MgS6Sb2Ti (R3, No. 146) by PBEsol → volume 22 Å³ per atom
Ni (Im-3m) by PBE → volume 11 Å³ per atom; vs experiment: Ni (Fm-3m): volume = 10.94 Å³/atom (diffraction)
ordered Ge0.5Si2Sn0.5C2 (P3m1, No. 156), under biaxial strain of -2% in the (10-10) plane by r2SCAN → volume 13 Å³ per atom
cubic SrF2 (Fm-3m), +1.6% biaxial strain in the (110) plane by LDA → volume 15 Å³ per atom; vs experiment: unstrained SrF2 (Fm-3m): volume = 16.26 Å³/atom (diffraction)
BiISe (Pnma, No. 62), +1.6% axial strain in the [010] direction by PBE+D3(BJ) → volume 32 Å³ per atom; vs experiment: unstrained BiISe (Pnma): volume = 32.34 Å³/atom (293 K, diffraction)
GaIn5P6 (P3m1, No. 156), -1.5% axial strain in the [0001] direction by PET-OMat-S+D3(BJ) (machine-learned potential) → volume 24 Å³ per atom
Fe3Si2Sr (Imma, No. 74) by PBE → volume 15 Å³ per atom
O6PbSnTi2 (P4/mmm, No. 123), at p = 6 GPa by PET-OMat-S (machine-learned potential) → volume 12 Å³ per atom